Task: estimate the DFT-r2SCAN result for Sr8Ti8C9 (P4/nmm) (remark: the magnetic order is undecided).
Answer: magnetic moment 0.05 μB per atom

Task: estimate the r2SCAN+rVV10 result for RbCl (Pm-3m).
Answer: bulk modulus 23 GPa
Experimentally, it has a bulk modulus of 19.9 GPa (extrapolated to zero pressure, where this structure is unstable, at 300 K, by x-ray diffraction under compression, on a polycrystal).

Q: What does DFT-r2SCAN give for Na2GeIrO6 (P2_1/c)?
A: The density is 6.60 g/cm³, the energy above competing phases is 88 meV/atom and the cohesive energy is 4.39 eV/atom.

Q: What does r2SCAN+rVV10 give for Cu2RuS3 (Pmmn) (remark: the magnetic order is undecided)?
A: The largest atomic moment is 0.15 μB, the magnetisation is 0.04 T, the size of the spin polarisation at Fermi level is 14 % and the lead of parallel spins over the best other order is 1 meV per magnetic atom.

Task: estimate the DFT-PBEsol result for WNiP (P-62m).
Answer: bulk modulus 279 GPa

Task: estimate the r2SCAN+U result for SrFe2O4(110) (P2_1).
Answer: surface energy 1.07 J/m²

Q: What does DFT-r2SCAN give for BaYCuO3 (Pnma)?
A: The formation energy is -2.64 eV per atom.

Q: What does r2SCAN+U give for Na6Mn2AlO3F7 (P3m1)?
A: The bulk modulus is 67 GPa.